formula; symmetry; theory; result; experiment
AgBSe2; P-1, triclinic; HSE06; "computed Eg (direct) 2.28 eV; computed band gap in the presence of spin-orbit coupling 2.00 eV"; -
La2MgTe4; I-42d; HSE06; "computed Eg (direct) 1.57 eV; computed band gap in the presence of spin-orbit coupling 1.28 eV; computed SOC-corrected minimum direct gap 1.28 eV"; -
BiLaNaKO5; P4/nmm, tetragonal; HSE06; "computed Eg (direct) 2.75 eV; computed band gap in the presence of spin-orbit coupling 2.76 eV; computed SOC-corrected minimum direct gap 2.76 eV"; -
Sb2O3 (antimony trioxide); P2_12_12_1, orthorhombic; HSE06; "computed Eg (direct) 3.73 eV; computed band gap in the presence of spin-orbit coupling 3.51 eV; computed SOC-corrected minimum direct gap 3.69 eV"; "Sb2O3 (orthorhombic, Pccn): optical gap = 3.3 eV; Sb2O3 (senarmontite, Fd-3m): band gap = 4.2 eV"
Al4EuS7; Pmn2_1, orthorhombic; r2SCAN; computed Eg (direct) 1.32 eV; -
CuRa2Si2O7; P-42_1m, tetragonal; HSE06; "computed Eg (direct) 3.88 eV; computed band gap in the presence of spin-orbit coupling 3.83 eV"; -
K2MoO6Se; P2_1/c, monoclinic; HSE06; "computed Eg (direct) 4.81 eV; computed band gap in the presence of spin-orbit coupling 4.77 eV"; -
BiCa4PO; I4mm, tetragonal; HSE06; "computed Eg (direct) 1.90 eV; computed band gap in the presence of spin-orbit coupling 1.27 eV; computed SOC-corrected minimum direct gap 1.41 eV"; -
SiO2 (silica); P-1, triclinic; HSE06; "computed Eg (direct) 7.66 eV; computed band gap in the presence of spin-orbit coupling 7.63 eV"; "SiO2 (P42/mnm): optical gap = 8.75 eV (single crystal, 290 K, optical absorption threshold); SiO2 (phase not stated): band gap = 9.0 eV (300 K)"
PuBa3Se7; Imm2, orthorhombic; HSE06; computed Eg (direct) 1.30 eV; -
Cd2CsCl5; Cmcm, orthorhombic; HSE06; "computed Eg (direct) 4.37 eV; computed band gap in the presence of spin-orbit coupling 4.25 eV"; -
Sr4P2IBr; R-3m; HSE06; "computed Eg (direct) 2.37 eV; computed band gap in the presence of spin-orbit coupling 2.21 eV; computed SOC-corrected minimum direct gap 2.37 eV"; -